Sr3Co2O4Cl2 (I4/mmm): theory against experiment

Lattice constant c: calculated: r²SCAN 22.65 Å | experiment: 22.282 Å (298 K)
Lattice constant a: calculated: r²SCAN 3.924 Å | experiment: 4.007 Å (298 K)